Computed values

r2SCAN meta-GGA run on RuWO₄(100) slab in Cmmm, #65, 10.1 Å film finished: DOS within ~0.2 eV of E_F = 0.531 states/eV per atom
PBE0@PBE run on ZnCaF₄(010) slab in Cmmm, #65, 14.1 Å film finished: theoretical minimum direct energy gap = 7.678 eV
DFT (PBE) run on Y2ScInN4 in I-4m2, (100) surface, 12.0 Å film finished: surface energy per unit area = 0.88 J m⁻²
DFT (PBEsol) run on GeSi2N4 in Pm, neutral Ge vacancy (site 1 of 2), 28-atom cell, from the pure elements finished: defect formation energy = 9.11 eV
HSE06 hybrid DFT run on ordered CdS₀.₅Se₀.₅(112̄0) slab in P3m1, #156, 8.4 Å film finished: theoretical minimum direct energy gap = 2.732 eV
PBE+D3(BJ) run on AlOCl in Pmmn, N substituting for O, 1 in 8 finished: lattice parameter along the a axis = 3.180 angstrom, unit-cell parameter b = 3.673 angstrom, lattice constant c = 7.730 angstrom, average distance from the impurity site to the 4 nearest atoms = 1.962 angstrom, relative change in volume per atom = 0.788 %
DFT (PBEsol) run on fluorite-type Ga₂Pt finished: lattice parameter along the a axis = 5.917 angstrom, crystal density = 10.72 g/cm^3, average nearest-neighbor distance = 2.562 angstrom, mean bond length at the Ga site for 4-fold coordination = 2.562 angstrom; vs experiment: a = 5.923 Å (cubic)
SevenNet-0 (machine-learned potential) run on NbTaScLuO₈ in P2, #3 finished: heat of formation = -3.19 eV atom⁻¹
MACE-MPA-0 (machine-learned potential) run on SnHfO₄ in Cmmm, #65 finished: V/N = 12.7 Å3/atom
MACE-MPA-0 (machine-learned potential) run on anti-CdI2-type Ti₂O(101̄0) slab, 10.2 Å film finished: surface energy per unit area = 2.07 J m⁻²
r2SCAN meta-GGA run on MoWTaP₃(112̄0) slab in P3m1, #156, 4.8 Å film finished: theoretical electronic band gap = 0.00 eV
LAK run on TaAl in R-3m, neutral Ta vacancy, 32-atom cell, Ta-rich (remark: doubtful: it includes the strain energy of another functional's geometry) finished: defect formation energy = 2.12 eV
BLYP run on Mo3CrN4 in P-3m1, In substituting for Cr, 1 in 4 finished: DOS within ~0.4 eV of E_F = 0.483 states/eV per atom
DFT (PBEsol) run on NiS, (001) film, about 14 Å thick, with O for the outermost S finished: DOS within ~0.2 eV of E_F = 0.704 states/eV per atom, spin polarisation near the Fermi level = -20.69 %, highest spin moment of any atom = 1.127 μ_B
GFN1-xTB (tight binding) run on Ge finished: V/N = 24.4 Å3/atom; vs experiment: volume = 22.64 Å³/atom (298 K, diffraction)
r2SCAN+D3(BJ) run on In₂S₃ in R3̄m, #166, two-dimensional crystal, 1 layer finished: VBM depth below vacuum = 7.21 eV